First-principles data

Pb4SnS3Se2 (space group Imm2), -1% biaxial strain in the (100) plane by HSE06 -> computed VBM–CBM gap 0.41 eV
pyrite-type PtP₂ (space group No. 205) by HISS -> computed VBM–CBM gap 2.15 eV
InAlAsSb (space group No. 156) by B3LYP -> computed VBM–CBM gap 0.91 eV
zirconium scandium carbide (Zr₄Sc₂C₃) (space group No. 12) by HISS -> computed VBM–CBM gap 0.00 eV
BN (space group F-43m), +4.5% shear strain between [110] and [001] by HSE06 -> computed VBM–CBM gap 5.77 eV; vs lab value: unstrained BN (zincblende, F-43m): band gap 6.17 eV
ZnGa2STe2Se (space group P1), +0.8% biaxial strain in the (100) plane by HSE06 -> computed VBM–CBM gap 1.75 eV
titanium vanadium chromium nitride (Ti₃V₂CrN₆) (space group No. 12) by HSE06 -> computed VBM–CBM gap 0.00 eV
scandium niobium oxide (ScNbO₄) (space group No. 15), keeping the LuNbO₄ lattice by HSE06 -> computed VBM–CBM gap 4.90 eV; vs lab value: unstrained ScNbO4 (monoclinic wolframite-type, P2/c): band gap 4.8 eV (powder, UV-vis diffuse reflectance)
HfZrW2Ge2 (space group I4mm) by HSE06 -> computed VBM–CBM gap 0.00 eV
strontium gallium niobium oxide (Sr₂GaNbO₆) (space group No. 87) by HSE06 -> computed VBM–CBM gap 5.05 eV; vs lab value: band gap 3.8 eV (powder, diffuse reflectance)
MgCu₂GeTe₄ (space group No. 121) by LDA (remark: doubtful: the gap is so narrow that the bands may be crossed or inverted) -> computed VBM–CBM gap 0.11 eV
potassium sodium gold carbide (K₂NaAu₃C₆) (space group No. 12) by WC -> computed VBM–CBM gap 1.69 eV
BaB₂SiTe₆ (space group No. 1) by M05-2X -> computed VBM–CBM gap 4.23 eV
hafnium niobium oxide (HfNbO₄) (space group No. 109) by LDA -> computed VBM–CBM gap 0.00 eV
Ti₂Pt₂SiGe (space group No. 115) by DD-r²SCANH -> computed VBM–CBM gap 1.37 eV
sodium silver arsenide (Na₂AgAs) (space group No. 63), keeping the Na₂AgSb lattice by HSE06 -> computed VBM–CBM gap 1.03 eV
indium gallium aluminum antimonide (In₂Ga₂AlSb₅) (space group No. 160) by sX-LDA -> computed VBM–CBM gap 0.00 eV
chalcopyrite CuGaTe₂, +1.5% strain along [001], no Poisson relaxation by MVS -> computed VBM–CBM gap 1.58 eV; vs lab value: unstrained CuGaTe2 (chalcopyrite, I-42d): band gap 1.2 eV (300 K)
ZrPt₂S₂Te₄ (space group No. 156), (0001) biaxial strain, ε = +2.25% by HISS -> computed VBM–CBM gap 0.00 eV
Ga2PAs (space group P3m1), +0.5% biaxial strain in the (0001) plane by r²SCANh -> computed VBM–CBM gap 1.70 eV; vs lab value: unstrained Ga2PAs (alloy, F-43m): band gap 2.0 eV (300 K)
tetragonal SrCuO₂, uniaxially strained by +1.5% along [100] by HSE06 -> computed VBM–CBM gap 0.00 eV; vs lab value: unstrained SrCuO2 (phase not stated): optical gap 1.8 eV
HgCdSTe (space group P3m1) by HSE06 -> computed VBM–CBM gap 0.39 eV
AlB2As3 (space group I-4m2), at 10 GPa by HSE06 -> computed VBM–CBM gap 1.15 eV
Li₃PSSe₃ (space group No. 8) by evGW@r²SCAN -> computed VBM–CBM gap 4.35 eV